Computed values

formula & symmetry & case & theory & remark & result & experimental value \\
\hline
ordered W0.5Mo0.5Se2 & - & nanosheet, +1.5% uniaxial strain in its plane, at right angles to a shortest lattice vector & GGA-PBE & - & conduction band minimum below the vacuum level 3.71 eV & - \\
FeCo & Cmmm, no. 65 & - & GGA-PBEsol & - & longest Fe–X distance (X = first-shell neighbor) 2.437 angstrom & - \\
TiLa2SrO6 & R32, no. 155 & - & PET-OMat-S (machine-learned potential) & - & cell volume per atom 17.7 Å³ per atom & - \\
ScGe2SbTe5 & P3m1, no. 156 & -0.5% biaxial strain in the (10-10) plane & rev-vdW-DF2 & - & c-axis lattice parameter 16.96 angstrom; crystallographic density Dx 6.054 g/cc; average distance from each atom to its closest neighbor 2.924 angstrom; minimum first-shell distance around Sb 2.969 angstrom; longest Sb–X distance (X = first-shell neighbor) 3.255 angstrom; out-of-plane strain normal to (10-10) 0.348 % & - \\
SnZrS4 & - & nanosheet & AM05 & - & ionisation energy 6.44 eV & - \\
NbGaTe2 & P-3m1, no. 164 & on the lattice of ScNbTe2 & GGA-PBE & - & density of electronic states g(E) within roughly 0.2 eV on either side of the Fermi level 0.399 states/eV per atom; avg. Fermi velocity vF 3.925 10⁵ m/s & - \\
TiAs & P63/mmc & - & GGA-PBEsol & - & crystallographic density Dx 5.989 g/cc; average distance from each atom to its closest neighbor 2.577 angstrom; unit-cell edge length a 3.492 angstrom; c-axis lattice parameter 12.89 angstrom; average nearest-neighbor distance at the 6-coordinate As site 2.581 angstrom & a = 3.642, c = 12.064 Å (α, TiAs type, 298 K) \\
Cs4Ge3S3 & Fmm2 & at 1 GPa & r²SCAN & - & density of electronic states g(E) within roughly 0.2 eV on either side of the Fermi level 0.262 states/eV per atom & - \\
NiCoFe2 & P4/mmm, no. 123 & - & DFT-LDA & - & cell volume per atom 10.0 Å³ per atom & - \\
RuHfSr2O6 & I4/m, no. 87 & - & vdW-DF & - & cell volume per atom 13.6 Å³ per atom & - \\
GeSiO4 & C2 & +2.4% biaxial strain in the (001) plane & GGA-PBEsol & - & conduction-band effective mass 0.58 m0 & - \\
TaGa & Cmmm, no. 65 & +3% uniaxial strain along [010] & DFT-LDA & - & density of electronic states g(E) within roughly 0.2 eV on either side of the Fermi level 0.425 states/eV per atom; avg. Fermi velocity vF 5.502 10⁵ m/s; energy relative to the unstrained structure 7.671 meV per atom; longitudinal stress in uniaxial tension (+) or compression (−) 5.323 GPa & - \\
Co6GeSi5 & Pmm2, no. 25 & -0.75% uniaxial strain along [001] & GGA-PBE & - & magnetic moment per atom 0.23 μB per atom & - \\
Al2Ga2BP5 & R3m, no. 160 & -4.5% uniaxial strain along [11-20] & GFN1-xTB (tight binding) & - & energy relative to the unstrained structure 13.06 meV per atom; longitudinal stress in uniaxial tension (+) or compression (−) -4.404 GPa & - \\
CuLaNCl & R3m, no. 160 & at 1.5 GPa & PBE+D3 & - & cell volume per atom 22.7 Å³ per atom & - \\
Fe4Co & R-3m & -3.6% biaxial strain in the (0001) plane, other dimensions held & EAM (force field) & - & energy relative to the unstrained structure 32.85 meV per atom; mean in-plane normal stress in the tension-positive convention -14.23 GPa & - \\
WHf3CN3 & P4mm, no. 99 & - & PET-OMAD-S (machine-learned potential) & - & cell volume per atom 11.2 Å³ per atom & - \\
t-ZrO2 & - & - & PET-OMAD-S+D3(BJ) (machine-learned potential) & - & cell volume per atom 10.9 Å³ per atom & volume 11.16 Å³/atom (diffraction) \\
FePtCsF5 & Imma, no. 74 & - & PBE+U & - & magnetic moment per atom 0.00 μB per atom & - \\
Cd2SSe & P3m1 & +0.75% biaxial strain in the (0001) plane & GGA-PBEsol & - & min. optical phonon freq. at Γ (imag. as negative) 37.13 cm^-1 & - \\
Sn3MnTe4 & Pm-3m, no. 221 & - & GGA-PBE & not the ground state & formation enthalpy -0.18 eV per atom & - \\
MoRhIr2 & P3m1 & - & GGA-PBE & doubtful: it includes the strain energy of another functional's geometry & formation enthalpy -0.10 eV per atom & - \\
ordered AuCl0.5I0.5 & P4mm, no. 99 & - & DFT-LDA & doubtful: it includes the strain energy of another functional's geometry & formation enthalpy -0.04 eV per atom & - \\
ZrSi2C3 & P3m1, no. 156 & - & SevenNet-0 (machine-learned potential) & - & cell volume per atom 12.3 Å³ per atom & - \\
CdSnO2 & P4mm, no. 99 & at 3 GPa & DFT-LDA & doubtful: the average over energy may be far from the value at the Fermi level itself, and can even change the other way & density of electronic states g(E) within roughly 0.4 eV on either side of the Fermi level 0.307 states/eV per atom & - \\
GaIn5P6 & Pm, no. 6 & -4.5% uniaxial strain along [010] & DFT-LDA & - & unit-cell edge length a 7.170 angstrom; lattice parameter b 3.888 angstrom; c-axis lattice parameter 10.07 angstrom; crystallographic density Dx 4.910 g/cc; average distance from each atom to its closest neighbor 2.446 angstrom; minimum first-shell distance around P 2.348 angstrom & - \\
W3MoO12 & R-3 & - & r²SCAN & - & calculated min. direct gap 0.679 eV & - \\
InTeI & - & nanosheet, +3% uniaxial strain along a shortest lattice vector, other dimensions held & GGA-PBE & - & ionisation energy 6.25 eV & - \\
GaSb & I-4m2, no. 119 & - & GGA-PBEsol & - & formation enthalpy 0.01 eV per atom & GaSb (F-43m): formation enthalpy -41.8 kJ/mol (298 K) \\
ScNi & Pm-3m, no. 221 & -3% biaxial strain in the (001) plane & GGA-PBEsol & - & cell volume per atom 14.7 Å³ per atom & unstrained ScNi (Pm-3m): volume 15.94 Å³/atom (diffraction) \\
ordered In0.125Ga0.875P0.625As0.375 & Cm, no. 8 & -1% uniaxial strain along [010] & GFN1-xTB (tight binding) & - & cell volume per atom 23.1 Å³ per atom & - \\
fluorite TiO2 & Fm-3m, no. 225 & - & PBE+D3(BJ) & - & formation enthalpy -2.81 eV per atom & TiO2 (TiO2 type): formation enthalpy -945 kJ/mol \\